Calculated properties

tetragonal NaCdSi (P4/nmm, #129) by DFT-r2SCAN -> density of states within about 0.2 eV of the Fermi level 0.393 states/eV per atom, Drude plasma energy (mean over directions) 4.573 eV, Drude plasma energy (in the basal plane) 5.318 eV, Drude plasma energy (along c) 2.487 eV, resistivity times mean free path, ρλ (mean over directions) 17.84 10⁻¹⁶ Ω m², resistivity times mean free path, ρλ (in the basal plane) 13.62 10⁻¹⁶ Ω m²
tetragonal RhNiTi<sub>2</sub> (P4/mmm, #123) by WC (remark: doubtful: it includes the strain energy of another functional's geometry) -> formation energy -0.57 eV per atom
tetragonal B<sub>2</sub>NAs (P-4m2, #115) by DFT-r2SCAN -> lattice constant a 2.991 Å, lattice constant c 4.279 Å, density 4.795 g/cm³, mean distance to the nearest neighbour 1.783 Å, shortest distance from N to its first shell of neighbours 1.719 Å, longest distance from N to its first shell of neighbours 1.719 Å
NaCl-type NaBr, under 2 GPa pressure by DFT-r2SCAN -> calculated band gap 5.21 eV; vs experimental value: NaBr (NaCl structure, Fm-3m) at ambient pressure: band gap = 7.5 eV (approximate value)
graphite (C) (P63/mmc), at 4 GPa by rev-vdW-DF2 -> shear modulus (Hill average) 134.9 GPa, Young's modulus (Hill average) 328.6 GPa, elastic constant C11 1163 GPa, elastic constant C12 209.7 GPa, elastic constant C13 -2.80 GPa, elastic constant C33 85.19 GPa; vs experimental value: C (graphite (hexagonal), P63/mmc) at ambient pressure: C12 = 180 GPa (single crystal); C (graphite, P63/mmc) at ambient pressure: shear modulus = 9.7 GPa (polycrystal, 298 K, isotropic graphite, extrapolated to zero porosity), Young's modulus = 1000 GPa (single crystal, whisker, tensile modulus along whisker axis), C11 = 1060 GPa (velocity of sound), C13 = 15 GPa (single crystal, 293 K), C33 = 37.1 GPa (neutron)
zinc-blende AlP (F-43m, #216), under 4 GPa pressure by DFT-PBEsol -> bulk modulus 103 GPa; vs experimental value: AlP (F-43m) at ambient pressure: bulk modulus = 95 GPa
Ba-I by DFT (LDA) -> bulk modulus 10 GPa; vs experimental value: bulk modulus = 9.3 GPa (quoted experiment)
cubic AgCuAl<sub>2</sub> (Fm-3m, #225) by PET-OMat-S (machine-learned potential) -> volume 15.0 Å³ per atom
zinc-blende InP, ε_[001] = -2.25%, uniaxial by PBE+D3 -> electron effective mass 0.05 electron masses; vs experimental value: unstrained InP (F-43m): electron mass = 0.08 m_e (300 K)
InAlN2 (R3m), -0.5% biaxial strain in the (0001) plane by PET-MAD-S 1.6 (machine-learned potential) -> energy relative to the unstrained cell 0.738 meV/atom, mean in-plane stress, positive in tension -1.851 GPa
tetragonal ordered W<sub>0.5</sub>Mo<sub>0.5</sub>Ge<sub>2</sub> (P4/mmm, #123) by WC -> volume 15.0 Å³ per atom
trigonal BaMg<sub>2</sub>Sb<sub>2</sub> (P-3m1, #164) by DFT-PBEsol -> shear modulus (Hill average) 25.80 GPa, Young's modulus (Hill average) 63.59 GPa, elastic constant C11 75.11 GPa, elastic constant C12 23.31 GPa, elastic constant C13 22.94 GPa